Simulation summary

Si5C3 (Pm), +2% uniaxial strain along [100] by MEAM (force field) => volume 12.8 Å³/atom
monoclinic AlInN₅Sc₃ (Cm, no. 8) by DFT-PBEsol => volume 10.9 Å³/atom
hexagonal ReTe₄Ti (P6̄m2, no. 187), pressure: 1.5 GPa by rev-vdW-DF2 => volume 25.4 Å³/atom
tetragonal C₄HfZr₃ (P4/mmm, no. 123), -1% equibiaxial strain in (001) by DFT-PBEsol => volume 12.4 Å³/atom
orthorhombic GeSi (Pmma, no. 51), pressure: 6 GPa by DFT-PBE => volume 20.5 Å³/atom
ZrTi4N5 (R-3m), +1.6% biaxial strain in the (10-10) plane by DFT-PBE => volume 10.3 Å³/atom
Hg2O (Pn-3m) by DFT (r2SCAN) => volume 23.1 Å³/atom
monoclinic TaW₄ (C2/m, no. 12), -1.2% equibiaxial strain in (001) by DFT-PBE => volume 16.1 Å³/atom
Mg2CdZn5O8 (Cm), +1% biaxial strain in the (001) plane by DFT (r2SCAN) => volume 12.5 Å³/atom
L10 CuNi, uniaxial [110] strain of +0.5% by optB88-vdW => volume 11.3 Å³/atom
orthorhombic Ge₂Hf₅Si₆W₃ (Pmm2, no. 25), uniaxial [010] strain of -2.4% by DFT-PBEsol => volume 16.5 Å³/atom
monoclinic GeN₄Si₂ (Pm, no. 6), -0.8% equibiaxial strain in (001) by GFN1-xTB (tight binding) => volume 11.7 Å³/atom
HfGa (P-6m2) by MACE-MPA-0 (machine-learned potential) => volume 19.6 Å³/atom [experimental value: HfGa (Pbcm): volume = 18.35 Å³/atom (diffraction)]
hexagonal CaLiPb (P6̄m2, no. 187) by AM05 => volume 25.5 Å³/atom [experimental value: volume = 25.73 Å³/atom (293 K, diffraction)]
tetragonal AlO₄P (I4̄, no. 82), uniaxial [110] strain of +1.2% by MACE-MPA-0 (machine-learned potential) => volume 16.5 Å³/atom [experimental value: unstrained AlO4P (P3121): volume = 12.86 Å³/atom (diffraction)]
SnWO5 (Pmm2), at 12 GPa by MACE-MPA-0 (machine-learned potential) => volume 13.5 Å³/atom